DFT results

[SevenNet-0 (machine-learned potential)] cubic Mg2OsH6 [Fm-3m, no. 225], under biaxial strain of +2% in the (111) plane: elastic strain energy = 2.405 meV atom⁻¹, direction-averaged in-plane stress σip (positive for tension) = 2.266 GPa
[revPBE] orthorhombic LuVIn [Fmm2, no. 42] (remark: doubtful: it includes the strain energy of another functional's geometry): formation energy from the elements = 0.02 eV/atom
[r²SCAN] hexagonal WSi2 [P6222]: computed Eg (direct) = 0.844 eV
[MACE-MPA-0 (machine-learned potential)] orthorhombic Al4P2BiSb [Pmm2, no. 25], uniaxially strained by -2.4% along [010]: atomic volume = 25.2 Å^3/atom
[r²SCAN] Ag3In2CoO6 [C2/m]: average electron effective mass = 0.41 m₀
[r2SCAN+rVV10] monoclinic Nb3AsP2 [C2, no. 5], under biaxial strain of +2.4% in the (100) plane: atomic volume = 16.9 Å^3/atom
[MACE-MPA-0 (machine-learned potential)] rock-salt HfC [Fm-3m]: GH = 205.0 GPa, aggregate Young's modulus Y (VRH) = 496.9 GPa, C11 = 570.0 GPa, C12 = 146.5 GPa, C44 = 200.6 GPa, ν (Hill average) = 0.212 [lab value: shear modulus 193 GPa (B1 NaCl), Young's modulus 464 GPa, C11 500 GPa, C12 114 GPa (B1 NaCl, 298 K), C44 180 GPa (B1 NaCl, 298 K), Poisson's ratio 0.17 (298 K, approximate value)]
[GFN1-xTB (tight binding)] InGaN2 [P-4m2]: GH = 39.67 GPa, aggregate Young's modulus Y (VRH) = 103.4 GPa, C11 = 150.1 GPa, C12 = 44.82 GPa, C13 = 69.54 GPa, C33 = 118.7 GPa
[GGA-PBE] CdZnSSe [P3m1], -1.2% biaxial strain in the (0001) plane: lattice parameter along the a axis = 4.070 Å, cell parameter along the c axis = 6.816 Å, theoretical density = 4.904 g/cm^3, average nearest-neighbor distance = 2.433 Å, shortest S nearest-neighbour distance = 2.349 Å, longest center-to-vertex distance in the S coordination polyhedron = 2.538 Å
[revPBE] GeBi2Te4, sheet, +1.5% biaxial strain in its plane: elastic strain energy = 2.991 meV atom⁻¹, mean in-plane 2D stress (positive = tensile) = 1.344 N/m
[GGA-PBE] Cu2S [Fm-3m]: GH = 21.44 GPa, aggregate Young's modulus Y (VRH) = 59.92 GPa, C11 = 114.2 GPa, C12 = 88.94 GPa, C44 = 30.60 GPa
[PET-MAD-S 1.6 (machine-learned potential)] TaNbMoP3 [Amm2], -1% uniaxial strain along [100]: elastic strain energy = 1.405 meV atom⁻¹, σ (uniaxial, tension positive) = -2.914 GPa
[GGA-PBEsol] tetragonal Ba3Y2O5F2 [I4/mmm, no. 139]: formation energy from the elements = -3.36 eV/atom
[SevenNet-0 (machine-learned potential)] hexagonal Ti3Co3GeSi2 [P-6, no. 174]: lowest Γ-point phonon frequency excluding acoustic modes (imaginary reported as negative) = 91.57 cm^-1
[GGA-PBEsol] orthorhombic GeTaCSn [Pmm2, no. 25]: DOS within ~0.2 eV of EF = 0.496 states/eV per atom, mean carrier speed at the Fermi energy = 4.725 10⁵ m/s
[SevenNet-l3i5 (machine-learned potential)] tetragonal CuZn5O6 [P-4m2, no. 115]: C44 = 49.98 GPa, ν (Hill average) = 0.390, longitudinal acoustic velocity (polycrystalline average) = 5.596 km s⁻¹, polycrystalline transverse sound velocity = 2.376 km s⁻¹, θD from the mean sound velocity = 346.4 K
[SevenNet-l3i5 (machine-learned potential)] tetragonal SrCaZr2O6 [I-42m, no. 121], uniaxially strained by -1% along [001]: atomic volume = 13.9 Å^3/atom
[MS2] orthorhombic BaPbHf2O6 [Pmm2, no. 25] (remark: doubtful: it includes the strain energy of another functional's geometry): formation energy from the elements = -3.13 eV/atom
[LDA] trigonal Ti8Al2C3N3 [P3m1, no. 156]: computed energy band gap = 0.00 eV
[GGA-PBEsol] orthorhombic ZnGa4 [Ccce, no. 68]: DOS within ~0.4 eV of EF = 0.353 states/eV per atom
[rev-vdW-DF2] trigonal Pt3TeSe5 [P31m, no. 157]: atomic volume = 21.4 Å^3/atom
[HSE06] cubic Au2S (gold(I) sulfide) [Pn-3m, no. 224], at 1.5 GPa: computed Eg (direct) = 2.841 eV
[revPBE+D3(BJ)] LiCaSn [P63/mmc] (remark: doubtful): DOS within ~0.2 eV of EF = 0.535 states/eV per atom
[GGA-PBE] Co2PtNiSi4 [Pm], -3% biaxial strain in the (001) plane: DOS within ~0.2 eV of EF = 0.250 states/eV per atom
[GGA-PBEsol] orthorhombic BaSrTi2O6 (BST50) [Pmm2, no. 25], at 9 GPa: longest center-to-vertex distance in the Ba coordination polyhedron = 2.783 Å, volume strain εV = -4.814 %
[optB88-vdW] orthorhombic Hf3N2O3 [Cmcm, no. 63], at 6 GPa: computed energy band gap = 3.33 eV
[GGA-PBEsol] rhombohedral Al4NPAs2 [R3m, no. 160]: atomic volume = 18.9 Å^3/atom
[GGA-PBEsol] chalcopyrite CdSiAs2 [I-42d]: melting temperature Tm = 889.6 K [lab value: melting point 857 °C (or peritectic or liquidus temperature)]
[PBE+D3(BJ)] trigonal SnSSe [P-3m1, no. 164]: theoretical density = 5.290 g/cm^3, average nearest-neighbor distance = 2.657 Å, lattice parameter along the a axis = 3.754 Å, cell parameter along the c axis = 11.81 Å, avg. NN distance at the Sn site (6 neighbors) = 2.657 Å [lab value: a = 3.716 Å (CdI2 type (C6))]
[r2SCAN+rVV10] alpha-silver(II) fluoride [Pbca, no. 61], under biaxial strain of +2% in the (001) plane: DOS within ~0.4 eV of EF = 0.472 states/eV per atom
[GGA-PBEsol] tetragonal NaMnAs [P4/nmm, no. 129], under biaxial strain of +1.2% in the (110) plane (remark: doubtful: the gap is so narrow that the bands may be inverted): orientationally averaged effective hole mass (harmonic average) = 0.365 m₀
[r²SCAN] rocksalt silver chloride, under biaxial strain of +2.4% in the (111) plane (remark: without LO-TO splitting): highest Γ-point phonon frequency = 121 cm^-1 [lab value: unstrained AgCl (Fm-3m): highest zone-centre phonon 105 cm⁻¹ (290 K, far-infrared reflection)]